Calculated properties

ZnMgSe2 in Pmc21 / DFT-r2SCAN / volume 24.5 Å³/atom
In4NiLa2Ge2 in I4/mmm / MACE-MPA-0 (machine-learned potential) / Voigt–Reuss–Hill shear modulus 32.94 GPa / E_VRH 84.54 GPa / elastic stiffness constant C11 107.9 GPa / elastic stiffness constant C12 45.93 GPa / elastic stiffness constant C13 39.11 GPa / elastic stiffness constant C33 120.4 GPa
GaB3N2P2, sheet, +1% uniaxial strain in its plane, at right angles to a shortest lattice vector / GFN1-xTB (tight binding) / elastic strain energy 0.959 meV/atom / in-plane uniaxial stress (+ tensile, − compressive) 1.469 N/m
AlCuAg in Imma / WC / calculated bandgap energy 0.00 eV
zinc oxide (ZnO), +0.75% [11-20]/[1-100] shear strain / PET-MAD-S 1.6 (machine-learned potential) / elastic strain energy 0.088 meV/atom / shearing stress 0.303 GPa
4H-zinc sulfide in P63mc, +1% biaxial (11-20) strain at constant perpendicular cell length / DD-PBE0 / calculated bandgap energy 3.18 eV; vs experiment: unstrained ZnS (4H, P63mc): band gap = 3.85 eV
AgRu5MoW in Amm2, (001) plane strained biaxially by +1.6% / PET-MAD-S 1.6 (machine-learned potential) / elastic strain energy 9.425 meV/atom / mean biaxial stress (tension positive) 6.600 GPa
wurtzite zinc selenide, -2.25% axial strain along [1-100] at fixed cross-section / MGGAC / me* 0.17 m_0; vs experiment: unstrained ZnSe (F-43m): electron mass = 0.16 m_e (zone-centre band edge, estimated for 0 K)
Cr3WP6Sb2 in Cm / DFT-r2SCAN / average of the 7 shortest interatomic distances from the Cr site 2.470 Å
Cu3SbSe4 in Pc / SCAN+rVV10 (remark: doubtful: it includes the strain energy of another functional's geometry) / energy relative to the ordered I-42m structure 57.81 meV/atom
PbSnAg2Te4 in Fmm2, lattice fixed to that of Ag2SnGeTe4 / DFT-HSE06 (remark: doubtful) / calculated direct gap Eg,dir 1.138 eV
PtGaAlCu6O8 in F-43m / DFT-HSE06 (remark: doubtful) / calculated bandgap energy 1.54 eV
Ba3In2Ge4 in C2/m / DFT-r2SCAN / volume 29.3 Å³/atom
ZrBa2S2Te2 in I4/mmm, +3% [001] uniaxial strain / DFT-PBEsol / elastic strain energy 5.745 meV/atom / uniaxial stress (+ tensile, − compressive) 1.946 GPa
Al2Cr3ZrC2 in P3m1 / DFT (LDA) / volume 11.9 Å³/atom
Zr3Pt4Sb4 in I-42m / PET-OMat-S (machine-learned potential) (remark: without LO-TO splitting) / highest Γ-point phonon frequency 221 cm-1
IrZrSi in P-62m / DFT-r2SCAN / volume 16.6 Å³/atom
Mg2CaAsSb in P3m1 / DFT-PBEsol / Voigt–Reuss–Hill shear modulus 31.37 GPa / E_VRH 77.05 GPa / elastic stiffness constant C11 90.79 GPa / elastic stiffness constant C12 33.15 GPa / elastic stiffness constant C13 25.54 GPa
Sr4V3O10 in I4/mmm / DFT-r2SCAN (remark: not the ground state) / net magnetic moment μ 0.18 μB/atom
Al2CoIr in P4/mmm, (001) plane strained biaxially by +2% / DFT-r2SCAN / strain perpendicular to the (001) plane -1.311 %
C12H4I4O2S4 in P-1, at p = 2 GPa / r2SCAN+rVV10 / volume 15.1 Å³/atom; vs experiment: C12H4I4O2S4 (P-1) at ambient pressure: volume = 17.76 Å³/atom (300 K, diffraction)
BaLaBS4 in C2/m / LAK / calculated bandgap energy 2.64 eV
Ti3Ru2Ir in I4/mmm, +2.4% biaxial strain in the (001) plane, other dimensions held / CHGNet 0.3.0 (machine-learned potential) / elastic strain energy 21.04 meV/atom / mean biaxial stress (tension positive) 8.657 GPa
AlGa in R-3m, -1% biaxial strain in the (0001) plane / DFT (LDA) (remark: doubtful: the k-mesh, or the interpolation on it, may be too coarse) / lowest optical phonon frequency at Γ (imaginary shown as negative) 87.44 cm-1